Compound	Space group	Case	observed	Functional	Remark	Calculated band gap Eg [eV]
Sc3Ta2N5O2	I4/mmm	-	-	r²SCAN	-	0.22
LaHg2NaP2	P-3m1, No. 164	-	-	HSE06	-	0.00
β-Ga2Se3	-	-	band gap 1.98 eV (β, 300 K, electrical)	GLLB-SC	-	2.23
Nb3WS7Te	Pm, No. 6	at 1.5 gigapascals	-	r2SCAN+rVV10	-	0.00
RbClF6	R-3m, No. 166	using the KClF6 cell parameters	-	PBEsol	-	3.08
C8H7NO2	P21	at 0.5 GPa	-	GW (G0W0 from r2SCAN)	-	4.60
A15 SnTa3	-	at 4 gigapascals	SnTa3 (A15, Pm-3n) at ambient pressure: band gap 0 eV (a metal, no gap)	r2SCAN-L	-	0.00
In4Ag4Se5S3	P1, No. 1	under biaxial strain of +2% in the (001) plane, other dimensions fixed	-	HSE06	-	1.29
PbI2	-	2D slab, isotropic in-plane strain of +1%	-	LDA	-	2.40
SnInCa	P63/mmc, No. 194	at 0.5 gigapascals	-	r²SCAN	-	0.00
PtGaAlCu6O8	F-43m, No. 216	-	-	PBEsol	-	0.00
C12H8AuN5O3	C2	+0.75% biaxial strain in the (001) plane	-	HSE06+D3(BJ)	-	2.40
GeSiO3	Pm-3m, No. 221	-	-	HSEsol	-	3.43
GeSb4S7	P-3m1, No. 164	+0.75% biaxial strain parallel to (0001)	-	LDA	-	0.29
Al5N3PAs	R3m, No. 160	at 10 gigapascals	-	r²SCAN	-	0.00
Ir2MoCr	P2/m, No. 10	-	-	LDA	-	0.00
WZr2C2	P4/mbm, No. 127	-	-	HSE12s	-	0.00
Kr	Fm-3m, No. 225	-	Kr (solid): band gap 11.6 eV (ionization to conduction band bottom)	DD-RSH-CAM	-	12.54
La2AsSe	Fmmm, No. 69	-	-	HISS	-	0.00
B19 PdTi	Pmma, No. 51	-3.6% [100] uniaxial strain, lateral dimensions fixed	-	HSE06	-	0.00
FeGdGe2	Cmcm, No. 63	-	-	HSE06	doubtful: it relaxed to a cell whose proportions differ from the given one's by over 8%	0.00
CaPb2Hf3O9	Cmmm	-	-	GW (G0W0 from PBE)	-	3.43
AlMnGe	I4mm, No. 107	-	AlMnGe (P4/nmm): band gap 0 eV (metallic, no gap)	HSE06	-	1.85
ZnNa2SiSe4	I-4, No. 82	-	-	CAM-B3LYP	-	5.90